BeCd2ZnS4 (R3m), (11-20) surface, 5.8 Å film by r2SCAN => calculated band gap 2.59 eV
FeOBr (P2/c), neutral $\mathrm{V_{Br}}$, 24-atom cell by SOGGA (remark: doubtful) => net spin moment of the cell 0.009 μB, largest spin moment on one atom 3.616 μB
CaGeO3 (I4/mcm) by PBEsol => volume 10.4 Å³ per atom; vs measured: CaGeO3 (Pnma): volume = 10.32 Å³/atom (diffraction)
Cd4ZnS3Se2 (Cm) by Stillinger-Weber (force field) => volume 24.9 Å³ per atom
SrCu2O2 (I41/amd), Se substituting for O, 1 in 20 by LDA => calculated widest gap near the Fermi level 1.761 eV, calculated gap between filled and empty levels 1.761 eV; vs measured: undoped SrCu2O2 (tetragonal, I41/amd): band gap = 3.3 eV (direct)
NbW2Mo4 (Fmmm), (110) surface, 6.4 Å film by r2SCAN => mean distance to the nearest neighbour 2.613 Å, distance between the film's outermost nuclei 5.035 Å, shortest distance between two atoms 2.575 Å
Y$_2$NiN$_2$ (110) (I4/mmm), 9.7 Å film by PBEsol => work function 2.92 eV
Ti$_3$Ir$_2$NiIn$_2$Al (010) (Amm2), 12.6 Å film by r²SCAN+rVV10 => density of states within about 0.2 eV of the Fermi level 0.678 states/eV per atom
Hf$_2$SiAsTe$_2$ (P$\bar{4}$m2) by PBEsol => density of states within about 0.2 eV of the Fermi level 0.227 states/eV per atom
TaVO$_5$ (P4/n) by HSE06 => volume 13.2 Å³ per atom; vs measured: TaVO5 (Pnma): volume = 16.19 Å³/atom (diffraction)
Hf$_2$ZnC (Cmcm) by PET-MAD-S 1.6 (machine-learned potential) => bulk modulus 132 GPa
Sc$_2$Au$_3$In (10$\bar{1}$0) (P$\bar{3}$m1), 12.3 Å film by HSE06 => calculated band gap 0.00 eV
Ti$_2$SnPtS$_8$ (P3m1), neutral $\mathrm{Sn_{S}}$ (site 5 of 8), 36-atom cell, from the pure elements by MACE-MPA-0 (machine-learned potential) (remark: doubtful: it includes the strain energy of another functional's geometry) => formation energy 1.03 eV
Ni$_7$Cu$_3$ (C2/m) by LDA => magnetic moment 0.30 μB per atom; vs measured: Cu0.3Ni0.7 (alloy): saturation moment per atom = 0.17 μB (150 K, 23.4 nm thick film, at 4.5 kOe, polarized neutron reflectometry)
NbFeGe (Pnma), (010) surface, 7.6 Å film by r²SCAN+rVV10 => density of states within about 0.2 eV of the Fermi level 0.579 states/eV per atom, spin polarisation near the Fermi level -2.24 %, largest spin moment on one atom 2.981 μB
Y5GaSe4 (I4/m) by PET-OMAD-S (machine-learned potential) => bulk modulus 74 GPa